According to PET-MAD-S 1.6 (machine-learned potential), Ga₄Al₃P₃As₄ (space group #160) has an enthalpy of formation of -0.55 eV/atom.

At the DFT (PBE) level, Y2GaSn2As (space group Amm2) (-0.8% uniaxial strain along [100]) (remark: doubtful) shows a strain energy per atom of 0.367 meV/atom.

At the DFT (PBE) level, BaAu4Bi2 (space group R-3m) (-1% biaxial strain in the (0001) plane) shows a density of states within about 0.2 eV of the Fermi energy of 0.344 states/eV per atom, a strain energy per atom of 1.358 meV/atom and a half-trace of the in-plane stress tensor (compression negative) of -0.712 GPa.

At the rVV10 level, Ge₂SSe (space group #31) (remark: without LO-TO splitting) shows a highest Γ-point phonon frequency of 285 cm-1.

According to DFT (PBEsol), ZnN₄H₈Br₂ (space group #12) (-1% (001) biaxial strain) has a V/N of 9.8 Å^3/atom.

At the DFT (PBE) level, In₂Ag₃Sn₂ (space group #12) (under +2.25% shear between [100] and [010]) shows a density of states within about 0.2 eV of the Fermi energy of 0.341 states/eV per atom, a strain energy per atom of 0.130 meV/atom and a shear stress of 0.158 GPa.

According to DFT (PBEsol), In5AlP3As3 (space group P3m1) (+1.8% shear strain between [11-20] and [1-100]) (remark: doubtful: the gap is so narrow that the bands may be inverted) has an average electron effective mass of 0.03 m0.

According to r2SCAN meta-GGA, Ti2Ta2Ru5Ni (space group P4mm) (on the lattice of Ti2Ta2Co5Ni) has a calculated band gap Eg of 0.00 eV.

According to r²SCAN+D3(BJ), cubic Mg₂Sn has an enthalpy of formation of -0.27 eV/atom. As measured, Mg2Sn (Fm-3m) has a formation enthalpy of -76.57 kJ/mol (antifluorite, 300 K).

According to DFT (PBE), Cd₂SSe (space group #186) (remark: without LO-TO splitting) has a highest Γ-point phonon frequency of 274 cm-1.

According to GW (G0W0 from PBEsol), Sc2O2S (space group P63/mmc) (+1.5% uniaxial strain along [1-100]) has a calculated smallest valence-to-conduction band gap at the same k-point of 4.113 eV.

According to r2SCAN meta-GGA, AgBiO₃ (space group #148) (uniaxial [0001] strain of +3.6%) has a unit cell dimension a of 5.636 Å, a unit cell dimension c of 16.36 Å, a density ρ of 8.076 g/cc, an average nearest-neighbor distance ⟨dNN⟩ of 2.167 Å, a minimum distance from O to its nearest neighbors of 2.118 Å and a distance from O to its farthest first-shell neighbor of 2.362 Å. In experiments on unstrained AgBiO3 (R-3), a = 5.641, c = 16.118 Å (neutron powder diffraction). In experiments on unstrained AgBiO3 (ilmenite-type, R-3), the density is 8.18 g/cm³ (296 K, from unit cell, neutron powder diffraction).